According to r²SCAN+rVV10, indium monoselenide (InSe) in I4/mcm has a formation energy of -0.56 eV/atom. As measured, InSe (R3m) has a formation enthalpy of -118 kJ/mol (at 298 K).

According to a search for surface states (r²SCAN), ordered CuIn<sub>0.75</sub>Al<sub>0.25</sub>Se<sub>2</sub> in P1 (remark: may differ on a face or cut of like energy) has a calculated reach of empty surface states into the gap of 0.00 eV, a calculated reach of filled surface states into the gap of 0.00 eV and a calculated part of the gap that surface states fill of 0.00 eV.

According to r²SCAN+rVV10, a (116)-oriented surface of Ge<sub>2</sub>SiSe<sub>6</sub> in I-42d (remark: may be polar) has a surface energy of 0.60 J/m2.

At the DFT (r2SCAN) level, a (110)-oriented surface of trirutile magnesium antimonate shows an ionization potential of 7.68 eV.

According to DD-r²SCANH, Li<sub>2</sub>BeCl<sub>4</sub> in Pnma has a calculated band gap of 9.84 eV.

At the the single-layer tool (HSE06, on r²SCAN+rVV10's structure) level, ordered BiTe<sub>0.5</sub>S<sub>2.5</sub> in Cmcm shows a band gap of a free layer in HSE06 of 1.31 eV.

According to r²SCAN+rVV10, TbRhCd<sub>2</sub> in Cmcm has a density of 9.75 g/cm³, an energy above competing phases of 4 meV/atom and a states at Fermi level of 0.55 per eV per atom.

At the DFT (PBEsol) level, Mg3PdCu in Cmcm shows a formation energy of -0.32 eV/atom.

According to DFT (r2SCAN), the (110) surface of Li8Hg in I4/mmm has a surface energy of 0.48 J/m2.

According to DFT (r2SCAN), the (105) surface of Ac2SnTe in I41/amd has a work function of 3.20 eV.

According to DFT (r2SCAN), a (102)-oriented surface of Ba<sub>6</sub>RhPt<sub>2</sub> in Pnnm has a work function of 2.20 eV.

According to DFT (r2SCAN), a (101)-oriented surface of LiZn<sub>2</sub>AlSe<sub>4</sub> in I-42m has an adsorption energy of whole H2 in r2SCAN of -0.16 eV.

At the DFT (r2SCAN) level, CdVO3 in Pnma shows a density of 5.23 g/cm³, an energy above competing phases of -2 meV/atom and a cohesive energy of 4.98 eV/atom.

According to the study of a defect (r²SCAN+rVV10, against HSE06's band edges), the point defect Ge<sub>Te</sub> in ordered Mg<sub>0.25</sub>Cd<sub>0.75</sub>Te in P-43m has a defect's formation energy in mid-gap, under the growth that favours it of 2.27 eV.

At the DFT (r2SCAN) level, LiAu<sub>3</sub>Ga in P2<sub>1</sub>/m shows a formation energy of -0.34 eV/atom.

According to DFT (r2SCAN), a (100)-oriented surface of Mn<sub>3</sub>CoSi in P2<sub>1</sub>3 has a work function of 4.13 eV.